DFT results

Mg₂CdSe₂Te (Cmc2₁), -2% [100] uniaxial strain by GGA-PBEsol → static dielectric constant 8.6
Cu₂Al₂SeSTe₂ (C2) by GGA-PBEsol (remark: doubtful) → static dielectric constant 11.1
Li₂MgGeSe₄ (I4̄) by GGA-PBEsol → static dielectric constant 7.9
In₂Al₃GaAs₄P₂ (Cm) by GGA-PBEsol (remark: doubtful) → static dielectric constant 13.6
LiSc₂NbO₆ (R3) by r²SCAN → static dielectric constant 19.6
NaKF2 (R-3m) by GGA-PBEsol → static dielectric constant 6.0
KLiSnS2 (C2/m) by r²SCAN → static dielectric constant 8.9
BaMgSbH (P3m1) by GGA-PBEsol → static dielectric constant 15.7
RbPtO6Cl (P312), -0.5% uniaxial strain along [0001] by GGA-PBEsol → static dielectric constant 9.1
BeMg₃SeTeS₂ (Cm), -0.8% [010] uniaxial strain by GGA-PBEsol → static dielectric constant 7.8
ZnO (R3m) by GGA-PBEsol (remark: doubtful) → static dielectric constant 10.5; vs experiment: ZnO (P63mc): static permittivity 9 (300 K, bulk material)
MgZnPt₂O₆ (R3) by r2SCAN+D3(BJ) → static dielectric constant 12.3
K₃RbGe₂As₄ (Cm) by r²SCAN (remark: doubtful) → static dielectric constant 10.7
CaZrF₆ (C2/m), at the lattice parameters of CaTiF₆ by r²SCAN → static dielectric constant 5.9
NaCl₂ (I4/mmm) by r2SCAN+D4 → static dielectric constant 6.1
CaO by r2SCAN+D3(BJ) → static dielectric constant 13.5; vs experiment: static permittivity 11.1 (infrared dielectric response)